First-principles data

compound, space group, case, functional, remark, volume per atom [A^3/atom], measured
In2GaAlN4, #8, +2% biaxial strain in the (001) plane, SevenNet-l3i5 (machine-learned potential), -, 13.8, -
Ba2HfZrO6, #123, -, PBE+D3(BJ)-ATM, -, 14.8, -
copper indium oxide, #99, at 3 GPa, SevenNet-l3i5 (machine-learned potential), doubtful: it relaxed to a cell whose proportions differ from the given one's by over 8%, 13.0, CuInO2 (R-3m) at ambient pressure: volume 13.60 Å³/atom (diffraction)
LiZnAuSn, #216, at 1.5 GPa, optB86b-vdW, -, 17.4, -